HgCdSeTe (R3m, No. 160) by HSE03 → computed band-gap energy 0.0 eV
CoNi3Ge2Si2 (Pmm2, No. 25) by PBEsol → formation energy -0.4 eV atom⁻¹
Fe2PtNi (P2/m, No. 10), +1.5% axial strain in the [010] direction by PBE → longest Ni–neighbour distance in the first coordination sphere 2.703 Å, ⟨ε⊥⟩ -0.487 %
NbO2 (Pa-3) by rVV10 → electronic density of states near the Fermi level (within about 0.4 eV) 0.944 states/eV per atom
TiV3O8 (Cm, No. 8) by r2SCAN → shortest V–X distance (X in the first shell) 1.675 Å, longest V–neighbour distance in the first coordination sphere 2.081 Å
CrMn2Sn (Fm-3m, No. 225), keeping the WMn2Sn lattice by LDA (remark: doubtful) → computed band-gap energy 0.0 eV
Cd4GeSiO8 (P3m1, No. 156) by mBJ → electron effective mass 0.39 m_0
Bi2Te3 (bismuth telluride) (Pnma, No. 62) by SCAN (remark: doubtful) → hole conductivity effective mass (directional harmonic mean) 0.261 m_0; vs experiment: Bi2Te3 (R-3m): hole mass 0.2 m_e (300 K)
NaLiBa2Bi2 (P-62m, No. 189) by PBE → electron effective mass 0.07 m_0
Ca3P2As4Cl4 (P3m1, No. 156), keeping the Pb3P2As4Cl4 lattice by rev-vdW-DF2 (remark: doubtful) → electronic density of states near the Fermi level (within about 0.4 eV) 0.392 states/eV per atom
SnSiO4 (Pmma, No. 51), under an applied pressure of 3 GPa by r2SCAN → longest O–neighbour distance in the first coordination sphere 1.877 Å, relative change in volume ΔV/V0 -2.465 %
Mg4SnSiO8 (P3m1, No. 156), +1% axial strain in the [0001] direction by PBEsol → V/N 11 Å³ per atom
Bi2O2Se (I4/mmm), +3% uniaxial strain along [001] by PBE+D3(BJ) → computed direct gap Eg,dir 1.467 eV
WMn2Sn (Fm-3m, No. 225) by r2SCAN (remark: doubtful) → electronic density of states near the Fermi level (within about 0.2 eV) 0.202 states/eV per atom
CdI2-type magnesium bromide by PBEsol+D3 → compression modulus 26 GPa
OsFeSb3As (Pm, No. 6), -1.5% axial strain in the [010] direction by PBE (remark: doubtful) → electronic density of states near the Fermi level (within about 0.2 eV) 0.236 states/eV per atom
Gd3RuIr (P63/m) by PBE+U → V/N 25 Å³ per atom
MoCoGe (P-62m) by PET-OMat-S (machine-learned potential) → C44 101.1 GPa, Voigt-Reuss-Hill Poisson ratio ν_VRH 0.313, speed of sound (longitudinal, polycrystalline) 5.861 km s⁻¹, polycrystalline transverse sound velocity 3.059 km s⁻¹, Debye temperature from elastic constants 427.6 K
Mg3Zn2O5 (R-3m, No. 166) by MACE-MPA-0+D3(BJ) (machine-learned potential) (remark: without LO-TO splitting) → highest-frequency Γ mode without LO–TO splitting 583 cm^-1
Mn6PtAl2 (P-62m) by SCAN (remark: doubtful) → electronic density of states near the Fermi level (within about 0.2 eV) 1.058 states/eV per atom
HfTiN2 (P-6m2, No. 187) by WC → net magnetic moment μ 0.2 Bohr magnetons per atom
GaNbC2 (P6_3mc, No. 186), +1.5% equibiaxial strain in (11-20) by PBEsol → out-of-plane strain normal to (11-20) -1.327 %
HfTiO4 (hafnium titanate) (P-4m2, No. 115) by PBEsol (remark: doubtful) → average distance from each atom to its closest neighbor 1.971 Å, mean bond length between the Ti site and its 4 nearest neighbours 1.946 Å
2H-MoTe2 (P63/mmc), +2.4% uniaxial strain along [1-100] by rVV10 (remark: doubtful) → electron effective mass 0.58 m_0
ScTaPd6 (P4/mmm, No. 123), +3% axial strain in the [110] direction by PBEsol → cell length a 3.974 Å, c 7.753 Å, mass density 11.73 g/cm3, average distance from each atom to its closest neighbor 2.741 Å, shortest Ta–X distance (X in the first shell) 2.734 Å, longest Ta–neighbour distance in the first coordination sphere 2.855 Å
WTiV2O8 (Pm, No. 6) by r2SCAN → electronic density of states near the Fermi level (within about 0.4 eV) 0.296 states/eV per atom, spin polarization ratio near the Fermi energy 79.96 %, largest on-site spin moment 1.639 μ_B
CrNi4 (I4/m, No. 87) by SevenNet-0 (machine-learned potential) → formation energy -0.1 eV atom⁻¹
wurtzite GaP (P63mc), +2% biaxial strain in the (10-10) plane by PBEsol → computed direct gap Eg,dir 1.251 eV; vs experiment: GaP (P63mc): band gap 2.19 eV (nanostructure, film, 10 K, photoluminescence excitation)
Cs2KNi3F9 (P6_3/mmc, No. 194) by PBE+U → cell length a 6.038 Å, c 14.54 Å
WMoTe4, isolated sheet by PBE → hole conductivity effective mass (directional harmonic mean) 0.519 m_0
WSSe (P-6m2, No. 187), +2% equibiaxial strain in (0001) by PBE+D3(BJ) → hole conductivity effective mass (directional harmonic mean) 0.634 m_0, E_strain 11.56 meV per atom, average in-plane stress (σxx + σyy)/2 (tensile > 0) 4.995 GPa
Nb2CAs MAX phase, +1.5% biaxial strain in (0001), no Poisson relaxation by PBEsol → electronic density of states near the Fermi level (within about 0.2 eV) 0.356 states/eV per atom, E_strain 8.749 meV per atom, average in-plane stress (σxx + σyy)/2 (tensile > 0) 6.766 GPa